{"compound": "Cd2 Mg1 Se3", "space_group": "Imm2, #44", "method": "hybrid DFT (HSE06)", "calculated E_gap [eV]": 2.16}
{"compound": "Ag1 Al1 Be1 Cd1 S4", "space_group": "I4̄, #82", "method": "hybrid DFT (HSE06)", "calculated E_gap [eV]": 3.21}
{"compound": "Au1 In2 Li1", "space_group": "Fm3̄m, #225", "method": "r²SCAN+rVV10", "calculated E_gap [eV]": 0.00}
{"compound": "F12 In1 Na3 Zn4", "space_group": "Pmc2₁, #26", "method": "hybrid DFT (HSE06)", "calculated E_gap [eV]": 3.44}
{"compound": "Cs2 Te2", "space_group": "Pbam, #55", "system": "start: HSE06", "method": "G₀W₀@HSE06 with spin-orbit coupling", "calculated E_gap [eV]": 2.63}
{"compound": "I6 Mg2 Sn1", "space_group": "R3m, #160", "method": "hybrid DFT (HSE06)", "calculated E_gap [eV]": 2.99}
{"compound": "N4 Th2 Ti1", "space_group": "Cmce, #64", "method": "DFT (r2SCAN)", "calculated E_gap [eV]": 0.58}
{"compound": "Y4HfNb2O12", "space_group": "C2/m", "method": "hybrid DFT (HSE06)", "calculated E_gap [eV]": 2.19}
{"compound": "Bi2 N2 Sc3", "space_group": "R3̄m, #166", "method": "DFT (r2SCAN)", "calculated E_gap [eV]": 0.00}
{"compound": "rutile SnO₂", "space_group": "P4₂/mnm, #136", "system": "start: HSE06", "method": "GW (G₀W₀@HSE06)", "calculated E_gap [eV]": 3.93, "measured": "band gap = 3.5 eV (rutile)"}
{"compound": "Hf1 N5 O4 P1 Zn7", "space_group": "Cc, #9", "method": "hybrid DFT (HSE06)", "calculated E_gap [eV]": 2.57}
{"compound": "TaO2F", "space_group": "Imma", "system": "start: HSE06", "method": "GW (G₀W₀@HSE06)", "calculated E_gap [eV]": 5.48, "measured": "TaO2F (perovskite-type with empty A site, Pm-3m): band gap = 4.1 eV (powder, diffuse reflectance)"}
{"compound": "La4 O4 Se2 Te1 Zn1", "space_group": "I4̄m2, #119", "method": "evGW0", "calculated E_gap [eV]": 3.50}
{"compound": "ordered Hg₀.₇₅Zn₀.₂₅S", "space_group": "P4̄3m, #215", "method": "DD-RSH-CAM with spin-orbit coupling", "calculated E_gap [eV]": 1.27}
{"compound": "B8 Ba1 Ir1 La3 Ru7", "space_group": "P1̄, #2", "method": "DFT (r2SCAN)", "calculated E_gap [eV]": 0.00}
{"compound": "Mg2InNbN4", "space_group": "I-42m", "method": "hybrid DFT (HSE06)", "calculated E_gap [eV]": 3.15}
{"compound": "Bi2 La1 N1 O3", "space_group": "P2₁/m, #11", "method": "r²SCAN+rVV10", "calculated E_gap [eV]": 1.67}
{"compound": "Bi1 Na1 O4 Ti1", "space_group": "Pca2₁, #29", "method": "hybrid DFT (HSE06)", "calculated E_gap [eV]": 3.87}
{"compound": "O5 Sc2 Ti1", "space_group": "Cmcm, #63", "method": "hybrid DFT (HSE06)", "calculated E_gap [eV]": 4.93}
{"compound": "F6 La1 Ni1", "space_group": "R3̄, #148", "method": "HSEsol", "calculated E_gap [eV]": 3.27}
{"compound": "Hg1 Rh2 S4", "space_group": "Fd3̄m, #227", "system": "start: HSE06", "method": "G₀W₀@HSE06 with spin-orbit coupling", "calculated E_gap [eV]": 1.77}
{"compound": "Sn2GeO6", "space_group": "P42/mnm", "method": "evGW0", "calculated E_gap [eV]": 3.71}
{"compound": "Cl2 Zr1", "space_group": "P1̄, #2", "method": "hybrid DFT (HSE06)", "calculated E_gap [eV]": 0.97}
{"compound": "F2 O5 Zn6", "space_group": "I4̄m2, #119", "method": "DD-RSH-CAM with spin-orbit coupling", "calculated E_gap [eV]": 4.55}